formula & space group & method & V/N [Å³/atom] & lab value \\
\hline
YIr & Pnma & DFT-r2SCAN & 21.9 & YIr (Pm-3m): volume 19.65 Å³/atom (diffraction) \\
Ba$_{2}$ZrPoO$_{6}$ & Fm$\bar{3}$m & DFT-r2SCAN & 16.0 & - \\
LiMgGa2 & I4/mmm & DFT-r2SCAN & 16.9 & - \\
MgPdGa & Pnma & DFT-r2SCAN & 16.5 & - \\
LuOI & Pmmn & r²SCAN+D4 & 25.8 & LuOI (P4/nmm): volume 22.80 Å³/atom (293 K, diffraction) \\
Ba(OH)F & Pmn2$_{1}$ & DFT-r2SCAN & 17.5 & - \\
TlTe$_{2}$ & I4/mmm & DFT-r2SCAN & 37.3 & - \\
CuZnSe$_{2}$ & I$\bar{4}$2d & DFT-r2SCAN & 21.4 & - \\
ThPb & I41/amd & r²SCAN+rVV10 & 30.2 & volume 29.15 Å³/atom (diffraction) \\
CsInSBr2 & Pmc21 & r²SCAN+rVV10 & 34.4 & - \\
lutetium oxysulphide (Lu$_{2}$O$_{2}$S) & P$\bar{3}$m1 & rev-vdW-DF2 & 15.4 & - \\
HgTaS$_{2}$ & P6$_{3}$/mmc & r²SCAN+rVV10 & 21.4 & - \\